Calculated properties

According to HSE06, Y4HfAu5 (P4/mmm) has a theoretical bandgap energy of 0.0 eV.
At the PBEsol level, NaLiZnS$_2$ (P3m1) ((0001) in-plane biaxial strain of -0.75%) shows a theoretical bandgap energy of 1.9 eV. In experiments on unstrained NaLiZnS2 (alloy, P-3m1), the band gap is 3.41 eV (UV-Vis transmission).
At the r2SCAN level, Mn$_2$Co$_3$NiAu$_2$N (Fmm2) ((001) in-plane biaxial strain of -0.75%) shows a theoretical bandgap energy of 0.0 eV.
According to HSE06@PBE, Li$_5$PS$_4$Cl$_2$ (Amm2) ([010] axis strained uniaxially by -3%) has a theoretical bandgap energy of 3.7 eV.
At the HSE06 level, SrN$_6$ (P2$_1$/m) shows a theoretical bandgap energy of 5.2 eV.
According to r2SCANh, PtC$_2$O$_4$ (P2$_1$/c) has a theoretical bandgap energy of 2.5 eV.
According to HSE06, Hf$_3$B$_2$ (P4/mbm) (at the lattice parameters of Ta$_3$B$_2$) has a theoretical bandgap energy of 0.0 eV.
At the HSE06 level, Ce$_5$P$_4$S (Immm) shows a theoretical bandgap energy of 0.0 eV.
At the HSE06 level, Ga2Al5P7 (R3m) (-1% uniaxial strain along [11-20]) shows a theoretical bandgap energy of 2.1 eV.
At the HSE06 level, MgHg$_2$Be$_2$Te$_5$ (R3m) (at 2 GPa) shows a theoretical bandgap energy of 1.5 eV.
According to PBEsol, FeSi$_5$ (I4/mcm) (at the lattice parameters of FeGa$_5$) has a theoretical bandgap energy of 0.0 eV.
At the TASK level, TaPt$_2$S$_2$Se$_4$ (P3m1) (at the lattice parameters of TaSn$_2$S$_2$Se$_4$) shows a theoretical bandgap energy of 0.0 eV.
At the PBEsol level, Ni2AgCuAl6 (P3m1) (+4.5% shear strain between [0001] and [11-20]) shows a theoretical bandgap energy of 0.0 eV.
According to WC, Ga4TiO8 (C2/m) has a theoretical bandgap energy of 2.4 eV.
According to evGW0@r2SCAN, MgBeSnPbP$_4$ (Aem2) has a theoretical bandgap energy of 0.8 eV.
At the HSE06 level, BaCaZnS$_3$ (Cmcm) shows a theoretical bandgap energy of 3.2 eV.
At the rVV10 level, Mg$_3$Y$_4$Ag (P4/mmm) ((110) in-plane biaxial strain of -0.5%) shows a theoretical bandgap energy of 0.0 eV.
According to HSE06+D3(BJ), ScCuP$_2$Se$_6$ (P$\bar{3}$1c) has a theoretical bandgap energy of 1.7 eV.
At the HSE06 level, PdPbI6 (R-3m) (+1.5% biaxial strain in the (0001) plane) shows a theoretical bandgap energy of 0.0 eV.
At the HSE06 level, K$_2$BaMnV$_2$O$_8$ (P$\bar{3}$m1) shows a theoretical bandgap energy of 3.9 eV.
According to B3LYP, beta-GaSe (P6$_3$/mmc) ([0001] axis strained uniaxially by -0.5%) has a theoretical bandgap energy of 2.2 eV. Experiment gives unstrained GaSe (P63/mmc) a band gap of 2.0 eV.
According to PBEsol, Zn$_3$Se$_2$Te (I$\bar{4}$m2) ([100] axis strained uniaxially by +2%) has a theoretical bandgap energy of 0.9 eV.
According to HISS, C$_8$H$_{10}$P$_2$ (P2$_1$/c) has a theoretical bandgap energy of 4.9 eV.
At the PBEsol level, In (I4/mmm) ([001] axis strained uniaxially by +3%) shows a theoretical bandgap energy of 0.0 eV. Experiment gives unstrained In (I4/mmm) a band gap of 0 eV (a metal, no gap).